Formula, Symmetry, System, Method, Remark, Computed direct band gap [eV], lab value
h-BN, P63/mmc, "-3% uniaxial strain along [1-100], other dimensions held", r2SCAN meta-GGA, doubtful: the cell may not be fully relaxed, 4.263, "BN (hexagonal (layered), P63/mmc): smallest direct gap = 6.42 eV (film, 300 K, photocurrent excitation spectroscopy)"
In3GaO6, R3, -2% biaxial strain in the (0001) plane, DFT (PBEsol), -, 1.496, -
KSnAs, P63mc, -, r2SCAN meta-GGA, -, 0.701, -
MgZnTe2, P-4m2, -, DFT (PBEsol), -, 1.550, -
InAlO3, Cm, -, PBE0@PBE, -, 4.258, -
CaZn3S3Se, P3m1, -, HSEsol, -, 2.747, -
Al2PAs, R3m, uniaxial [0001] strain of +1.5%, GW (G0W0 from PBE), -, 2.944, -
SnBi4Te7, P-3m1, "+3.6% biaxial strain in the (0001) plane, other dimensions held", HSE06@PBE, "doubtful: the step to a band edge, which was taken from another method's bands, may not hold here", 0.516, -
In3AlP4, P-4m2, -, DFT (PBE), -, 1.165, "In3AlP4 (alloy, P63mc): band gap = 2.05 eV (nanostructure, 300 K, cathodoluminescence)"
rock-salt AgCl, Fm-3m, -, r2SCAN meta-GGA, -, 3.531, "smallest direct gap = 5.15 eV (single crystal, direct transition at zone centre)"
WMoTe4, Cm, under 3 GPa pressure, HSE06@PBE, -, 1.341, -
ZrSSe, P-3m1, -, PBE+D3(BJ), -, 1.128, -
diamond cubic silicon, Fd-3m, -, PBE0, -, 3.936, smallest direct gap = 3.4 eV (300 K)
WMoS2Se2, P3m1, under biaxial strain of +1.5% in the (0001) plane, PBE0@PBE, -, 2.617, "WMoS2Se2 (alloy, P63/mmc): optical gap = 1.74 eV (nanostructure, UV-Vis absorbance)"
InAlS3, R3c, -, DFT (PBE), -, 1.493, -
Mg2YVO6, Cc, -, DFT (PBE), -, 2.267, -
TaVO5, I4mm, -, r²SCAN+rVV10, -, 0.419, -
rutile SnO2, P42/mnm, -, revPBE, -, 1.064, band gap = 3.5 eV (n-type electrode)
ScGaN2, P3m1, "(11-20)-plane biaxial strain: +3%, cell clamped out of plane", GLLB-SC, -, 3.057, -
Bi2Sc2Se3Te3, Cm, at 3 GPa, HSE06 hybrid DFT, -, 0.464, -
lead monoxide, -, "2D slab, +1.5% equibiaxial in-plane strain", PBE0, -, 3.993, -
Ge4SSe7, C2, "(010)-plane biaxial strain: +1.5%, cell clamped out of plane", HSE06@PBE, -, 2.737, -
Mg3ZnO4, R-3m, -1% uniaxial strain along [11-20], r²SCANh, -, 4.782, -
Ba2ZrTiO6, P4mm, -, HSE06 hybrid DFT, -, 3.999, -